Calculated properties

Crystal, Space group, Case, measured, Functional, Remark, Result
Zn2In2S5, R3m, "sheet, 1 layer", -, rev-vdW-DF2, -, avg. NN distance rNN 2.403 Å; vertical height h between the lowest and highest atoms 12.73 Å; cell length a 3.877 Å
Hf2PtSe3Te3, -, "V_Te^{0} center (site 1 of 3) in a sheet, 27-atom host supercell, chemical potentials taken from the elemental phases", -, HSE06 hybrid DFT, doubtful: it includes the strain energy of another functional's geometry, defect formation energy 0.99 eV
Pd2AuZn, P4/mmm, -, -, r2SCAN+SOC, -, calculated E_gap 0.00 eV
SrNiGe2, R-3m, "V_Sr^{0} center, simulation box of 32 atoms", -, r2SCAN meta-GGA, -, mean radial displacement of the defect's first coordination shell (positive outward) -0.062 Å; maximum host-atom displacement Δr_max 0.072 Å
La4AlSn3, Pmm2, -, -, DFT (PBEsol), -, "near-Fermi-level density of states (DOS, window half-width ≈ 0.4 eV) 0.887 states/eV per atom"
NbNiAl2, P4/mmm, "Si_Al center, 1 out of 16", -, rVV10, doubtful: it includes the strain energy of another functional's geometry, substitutional energy 0.49 eV
NbMoSe4, Cm, -, -, r2SCAN+D3(BJ), -, "near-Fermi-level density of states (DOS, window half-width ≈ 0.4 eV) 0.391 states/eV per atom"
Mg8Pt2Bi3, Cmmm, -, -, HSE06 hybrid DFT, doubtful: it includes the strain energy of another functional's geometry, formation enthalpy -0.43 eV/atom
Sc3TaNb2C6(0 1 0) slab, C2/m, 9.5 Å slab, -, rev-vdW-DF2, -, "near-Fermi-level density of states (DOS, window half-width ≈ 0.2 eV) 0.250 states/eV per atom"
TaCo2Al, Fm-3m, "Sb substituting for Co, 1 in 16", -, r2SCAN meta-GGA, -, "near-Fermi-level density of states (DOS, window half-width ≈ 0.4 eV) 0.214 states/eV per atom; DOS spin polarization near EF 76.75 %; net spin magnetisation per cell 18 μ_B; maximum local spin moment 1.329 μ_B"
Ti3Co2Pd2As4, Pm, "V_As^{0} center (next to 3 Co, 1 Pd and 4 Ti), 33-atom host supercell, chemical potentials taken from the elemental phases", -, PET-OMat-S (machine-learned potential), -, defect formation energy 3.36 eV
LaFe5Al7, C2, "Pb_Al center (next to 7 Al, 6 Fe and 1 La), 1 out of 14", -, HSE06 hybrid DFT, doubtful: it includes the strain energy of another functional's geometry, substitutional energy 0.96 eV
Ni12Sn3Sb, P4/mmm, -, -, SOGGA, -, "near-Fermi-level density of states (DOS, window half-width ≈ 0.4 eV) 0.629 states/eV per atom"
Pb2SeTe, C2/m, "(010) surface, 17.8 Å film", "bulk PbSe0.5Te0.5 (alloy, Fm-3m): band gap = 0.3 eV (300 K, optical gap)", HSE06 hybrid DFT, -, calculated E_gap 1.25 eV
Cu2Ga4S6IBr, P1, -, -, r2SCAN meta-GGA, doubtful, mh* (harmonic average over directions) 1.182 m₀
ordered HfTe0.5Se3.5, Pm, -, -, PET-OMAD-S (machine-learned potential), -, formation enthalpy -0.79 eV/atom
KRuO3(0 1 0) slab, P21/c, 8.2 Å slab, -, DFT (PBEsol), -, maximum local spin moment 0.440 μ_B
TiAgF6, P-1, "Ag_i^{0} center, simulation box of 32 atoms", -, SOGGA, "doubtful: the moment doesn't fit the electron count, so bands are partly filled on this k-mesh", net spin magnetisation per cell 0.617 μ_B; maximum local spin moment 0.377 μ_B
Tl2SeI4, I4/mmm, "(101) surface, 11.7 Å film", -, r2SCAN meta-GGA, -, electron affinity 4.01 eV
Ni2In3(11-20) slab, P-3m1, 4.4 Å slab, -, AM05, doubtful: it includes the strain energy of another functional's geometry, surface energy per unit area 1.20 J/m^2
KInSbH(11-20) slab, R3m, 13.6 Å slab, -, HSE06 hybrid DFT, -, surface energy per unit area 0.38 J/m^2
ScCo2ZnGe2, P-3m1, -, -, DFT-LDA, -, "near-Fermi-level density of states (DOS, window half-width ≈ 0.4 eV) 0.665 states/eV per atom"
CsYMnBr6(11-20) slab, P312, 14.0 Å slab, -, HSE06 hybrid DFT, -, valence band maximum below the vacuum level 7.40 eV
strontium dialuminate (SrAl4O7), C2/c, "Hf_Sr center, 1 out of 4", -, r2SCAN+D3(BJ)-ATM, "doubtful: the moment doesn't fit the electron count, so bands are partly filled on this k-mesh", net spin magnetisation per cell 0.937 μ_B; maximum local spin moment 0.406 μ_B